Formula & Symmetry & Case & Theory & Remark & Result & experiment \\
\hline
SnGe11 & R3 & As substituting for Ge (site 2 of 7), 1 in 44 & DFT (r2SCAN) & - & ΔE$_{sub}$ 0.55 eV & - \\
PtPdZn$_{4}$(100) surface & C2/m & film thickness 12.2 Å & HISS & doubtful: it includes the strain energy of another functional's geometry & surface energy γ 0.98 J/m² & - \\
TiNb & P4/mmm & - & r2SCAN+SOC & - & DOS within ~0.2 eV of E$_{F}$ 1.415 states/eV per atom; avg. Fermi velocity v$_{F}$ 4.234 10⁵ m/s & - \\
K2FeC4O4 & Fddd & - & DFT (r2SCAN) & - & lattice parameter along the a axis 5.540 Å; unit-cell edge length b 11.51 Å; unit-cell edge length c 22.94 Å & a = 5.543, b = 11.557, c = 23.072 Å (diffraction, on the paper's own axes) \\
HfSi$_{2}$ & P2$_{1}$/m & - & DFT (PBEsol) & - & cell volume per atom 15.9 Å³ per atom & HfSi2 (Cmcm): volume 16.23 Å³/atom (diffraction) \\
In3Al3P2Sb4 & P1 & neutral P vacancy (next to 3 Al and 1 In), 24-atom cell, from the pure elements & PET-OMat-S (machine-learned potential) & - & formation enthalpy 2.80 eV & - \\
ScTi$_{4}$Rh$_{5}$(110) surface & P4/mmm & film thickness 8.4 Å & HSE12s & - & calculated band gap 0.00 eV & - \\
laurionite-type SrHOI(010) surface & - & film thickness 8.4 Å & DFT (r2SCAN) & - & surface energy γ 0.46 J/m² & - \\
delta-Al$_{3}$Ni$_{2}$ & P$\bar{3}$m1 & - & r2SCAN+rVV10 & - & E$_{f}$ -0.63 eV atom⁻¹ & formation enthalpy -282.6 kJ/mol (δ) \\
Eu2SeS3 & Imm2 & - & DFT (r2SCAN) & - & DOS within ~0.4 eV of E$_{F}$ 1.117 states/eV per atom; DOS spin polarization near E$_{F}$ 92.81 %; largest single-site spin moment (m$_{max}$) 6.170 Bohr magnetons & - \\
stibnite Sb$_{2}$S$_{3}$ & Pnma & W on the Sb site (5-fold site), sublattice concentration 1/16 & DFT-LDA & doubtful: it includes the strain energy of another functional's geometry & ΔE$_{sub}$ 1.54 eV & - \\
Mg$_{2}$Hf$_{2}$Zn$_{3}$Cd & Fmmm & - & PET-OMat-S (machine-learned potential) & - & compression modulus 79 GPa & - \\
FrRbMnF$_{6}$ & F$\bar{4}$3m & neutral Rb-on-Fr antisite, relative to the pure elements, supercell of 36 atoms & DFT (PBEsol) & - & formation enthalpy -0.15 eV & - \\
Ti3NbGe5Si3 & P2 & neutral Nb-on-Ge antisite (next to 8 Ge, 2 Nb, 1 Si and 3 Ti), 36-atom cell & WC & - & DOS within ~0.4 eV of E$_{F}$ 0.390 states/eV per atom & - \\
W$_{2}$Co$_{3}$Cu$_{2}$Ni & C2 & - & DFT-LDA & doubtful: it includes the strain energy of another functional's geometry & E$_{f}$ 0.05 eV atom⁻¹ & - \\
Sc4WRu5 & P4/mmm & - & DFT (PBEsol) & - & DOS within ~0.2 eV of E$_{F}$ 0.602 states/eV per atom; G$_{VRH}$ 77.58 GPa; VRH Young's modulus 203.0 GPa; elastic stiffness c11 306.1 GPa; elastic stiffness c12 121.9 GPa; elastic stiffness c13 109.8 GPa & - \\